CuHfTiSb₃ (space group #25) was studied in DFT (LDA), where its heat of formation equals -0.3 eV atom⁻¹.

Within PW91, alpha-CdSO4 (space group Pmn21) (remark: doubtful: it includes the strain energy of another functional's geometry) is found to have a heat of formation of -1.4 eV atom⁻¹. In the lab, CdSO4 (Pmn21) shows a formation enthalpy of -933.2 kJ/mol (powder, standard thermochemical table).